Simulation summary

Compound  Symmetry  experiment  Functional  E_f [eV/atom]
VPt2  I4/mmm  VPt2 (Immm): formation enthalpy = -111.6 kJ/mol (direct synthesis calorimetry at 1473 K)  r2SCAN+SOC  -0.5
Sc2GaAlN4  P4/mmm  -  PBEsol  -1.3
TiNb3B4  Cm  -  r2SCAN  -0.9
Cd5MgSSe5  R3, #146  -  HSE06  -0.9
Ba2AuAs  Fm-3m, #225  -  r2SCAN  -1.1
Li2CaOSe  P4/mmm, #123  -  RPA@r2SCAN  -2.1
TaAgZnIn  P4mm  -  RPA@r2SCAN  0.0
RbInSbH  P3m1  -  r2SCAN  -0.4